First-principles data

Task: estimate the PBE+D2 result for a neutral native phosphorus interstitial ($\mathrm{P_{i}}$) in AlB$_{3}$P$_{4}$ (P$\bar{4}$3m, no. 215) (32-atom supercell, elemental reference states) (remark: doubtful: it includes the strain energy of another functional's geometry).
Answer: defect formation energy 3.70 eV

Q: What does DFT-LDA give for the beta-tin Si (110) surface (11.9 Å slab)?
A: The work function φ is 4.91 eV.
In the lab, Si (Fd-3m) shows a work function of 4.7 eV (single crystal, (110) face, clean reconstructed surface).

Q: What does GFN1-xTB (tight binding) give for ordered PbSe$_{0.5}$Te$_{0.5}$ (Cm, no. 8)?
A: The volume per atom is 28.0 Å3/atom.

Q: What does r2SCAN meta-GGA give for the TiWRuCu (110) surface (P4mm, no. 99) (8.8 Å slab)?
A: The work function φ is 4.61 eV.

Task: estimate the DFT (PBEsol) result for an antimony dopant on a germanium site ($\mathrm{Sb_{Ge}}$) in rutile GeO$_{2}$ (on 1 of 8 sublattice sites).
Answer: lattice parameter a 4.503 Å, unit cell dimension c 2.954 Å and volume change per atom 5.900 %

Q: What does AM05 give for Fe4Co6MnPdNi4 (Fmmm)?
A: The density of states within about 0.4 eV of the Fermi energy is 1.037 states/eV per atom, the spin polarization near the Fermi level is -30.91 % and the maximum atom-resolved spin moment is 2.990 μ_B.

Q: What does DFT-LDA give for ordered Sn$_{0.25}$Si$_{0.25}$Ge$_{0.5}$ (R3m, no. 160)?
A: The density of states within about 0.4 eV of the Fermi energy is 0.078 states/eV per atom.

Q: What does PBEsol+D3 give for the In$_{3}$P$_{2}$As (100) surface (I$\bar{4}$m2, no. 119) (6.4 Å slab)?
A: The IP is 5.06 eV.

Q: What does DFT (PBEsol) give for HfSiO4 (Cmmm) (remark: doubtful)?
A: The unit-cell parameter b is 6.502 Å.

Task: estimate the r2SCAN meta-GGA result for Au$_{4}$CuAgSn$_{6}$ (P3m1, no. 156).
Answer: theoretical density 10.39 g/cm³, mean distance to the closest neighbouring atom 2.765 Å, lattice parameter a 4.324 Å, unit cell dimension c 16.49 Å, mean separation ⟨d⟩ between copper and its 8 closest neighbors 2.717 Å and mean separation ⟨d⟩ between silver and its 8 closest neighbors 2.852 Å

Task: estimate the DFT (PBEsol) result for a silicon dopant on an indium site ($\mathrm{Si_{In}}$) (next to 4 Sb) in In$_{2}$AlAsSb$_{2}$ (P3m1, no. 156) (Si doping level: 5.56%).
Answer: density of states within about 0.4 eV of the Fermi energy 0.085 states/eV per atom

Q: What does DFT (PBEsol) give for ilmenite-type LiTaO$_{3}$?
A: The incompressibility is 88 GPa.
When LiTaO3 (trigonal, R3c) is measured, the bulk modulus is 126.36 GPa (298 K, adiabatic, Hill average of single-crystal elastic constants).

Task: estimate the HSE06@PBE result for a zinc dopant on a magnesium site ($\mathrm{Zn_{Mg}}$) in rutile MgF$_{2}$ (P4$_{2}$/mnm, no. 136) (on 1 of 8 sublattice sites).
Answer: calculated max. energy gap near E$_{F}$ 8.544 eV and calculated occupied-unoccupied gap 8.544 eV
In experiments on undoped MgF2 (P42/mnm), the band gap is 12.4 eV (reflectance).

Task: estimate the r2SCAN meta-GGA result for KTiZr2O6 (Amm2) (remark: doubtful).
Answer: density of states within about 0.4 eV of the Fermi energy 0.251 states/eV per atom and spin polarization near the Fermi level 71.59 %

Task: estimate the DFT (PBE) result for FeSb$_{2}$ (Pnnm, no. 58).
Answer: lattice parameter a 5.744 Å, unit-cell parameter b 6.510 Å, unit cell dimension c 3.319 Å, theoretical density 8.010 g/cm³, mean distance to the closest neighbouring atom 2.575 Å and shortest interatomic distance d$_{min}$ 2.575 Å
In the lab, it shows a = 5.833, b = 6.736, c = 3.197 Å (diffraction, on the paper's own axes) and a density of 8.16 g/cm³ (loellingite, 298 K).

Q: What does DFT (PBEsol) give for a neutral oxygen vacancy ($\mathrm{V_{O}}$) (site 2 of 2) in LaAlO$_{3}$ (Imma, no. 74) (40-atom supercell)?
A: The mean radial shift ⟨Δr⟩ of the defect's first neighbours (negative if inward) is 0.000 Å and the maximum atomic displacement in the host lattice is 0.052 Å.

Task: estimate the DFT (PBEsol) result for CuNiZn2Al8 (P422).
Answer: formation enthalpy -0.16 eV per atom

Q: What does WC give for PdNiGeSi (Pmn2$_{1}$, no. 31)?
A: The density of states within about 0.4 eV of the Fermi energy is 0.298 states/eV per atom.

Task: estimate the PBEsol+D3(BJ) result for Cu (Fm$\bar{3}$m, no. 225).
Answer: calculated energy band gap 0.00 eV
In the lab, Cu (Fm-3m) shows a band gap of 0 eV (a metal, no gap).

Q: What does DFT (PBE) give for the AgInTe$_{2}$ (11$\bar{2}$0) surface (R3m, no. 160) (9.3 Å slab)?
A: The IP is 5.01 eV.

Q: What does DFT (PBEsol) give for a phosphorus dopant on a nitrogen site ($\mathrm{P_{N}}$) in Ta$_{2}$N (P$\bar{3}$m1, no. 164) (on 1 of 9 sublattice sites)?
A: The ΔE$_{sub}$ is 3.10 eV.

Task: estimate the PET-OMat-S (machine-learned potential) result for neutral antisite phosphorus on the gallium sublattice ($\mathrm{P_{Ga}}$) (next to 1 As and 3 P) in In$_{4}$Ga$_{2}$P$_{3}$As$_{3}$ (Cm, no. 8) (36-atom supercell, elemental reference states).
Answer: defect formation energy 2.12 eV

Task: estimate the DFT (PBEsol) result for an oxygen dopant on a nitrogen site ($\mathrm{O_{N}}$) (next to 2 Hf and 4 Ti) in ordered Hf$_{0.5}$Ti$_{0.5}$N (P4/mmm, no. 123) (on 1 of 16 sublattice sites).
Answer: lattice parameter a 3.103 Å, unit cell dimension c 4.365 Å, average distance from the dopant site to its 6 nearest neighbors 2.313 Å and volume change per atom 0.402 %

Task: estimate the WC result for HfWN (P31m, no. 157).
Answer: density of states within about 0.4 eV of the Fermi energy 0.309 states/eV per atom

Q: What does SevenNet-l3i5 (machine-learned potential) give for neutral antisite indium on the aluminum sublattice ($\mathrm{In_{Al}}$) (site 1 of 2) in In$_{2}$GaAl$_{2}$Sb$_{5}$ (Cm, no. 8) (30-atom supercell, elemental reference states)?
A: The defect formation energy is 0.09 eV.

Q: What does SevenNet-0 (machine-learned potential) give for a tin dopant on a gallium site ($\mathrm{Sn_{Ga}}$) in ordered In$_{0.5}$Ga$_{0.5}$S (P$\bar{6}$m2, no. 187) (on 1 of 8 sublattice sites) (remark: doubtful: it includes the strain energy of another functional's geometry)?
A: The ΔE$_{sub}$ is 0.52 eV.

Q: What does DFT (PBE) give for TiSi (Pnma, no. 62) (at a (100) biaxial strain of +2.4%)?
A: The lattice parameter a is 6.399 Å, the unit-cell parameter b is 3.738 Å and the unit cell dimension c is 5.131 Å.
As measured, TiSi (Pnma) has a = 6.55, b = 3.64, c = 4.99 Å (published cell of synthetic TiSi, on the paper's own axes).

Q: What does PET-MAD-S 1.6 (machine-learned potential) give for the Li$_{4}$NCl (11$\bar{2}$0) surface (R$\bar{3}$m, no. 166) (7.2 Å slab)?
A: The surface formation energy is 0.57 J/m2.

Task: estimate the rev-vdW-DF2 result for an iodine dopant on a sulfur site ($\mathrm{I_{S}}$) in ordered PdSe$_{1.5}$S$_{0.5}$ (P2$_{1}$, no. 4) (on 1 of 4 sublattice sites).
Answer: ΔE$_{sub}$ 0.74 eV

Q: What does r2SCAN+SOC give for the CuPt-type GaAs$_{0.5}$Sb$_{0.5}$ (11$\bar{2}$0) surface (10.4 Å slab)?
A: The IP is 4.82 eV.

Task: estimate the DFT (PBEsol) result for C substituting for N (site 1 of 2) in orthorhombic MgSiN2 (Pna21) (1 in 16).
Answer: lattice parameter a 5.338 Å, unit-cell parameter b 6.484 Å, unit cell dimension c 4.990 Å, average distance from the dopant site to its 2 nearest neighbors 1.830 Å and volume change per atom 1.285 %

Q: What does DFT-LDA give for a nanosheet of ZrNBr (R$\bar{3}$m, no. 166) (3-layer slab)?
A: The calculated energy band gap is 1.44 eV.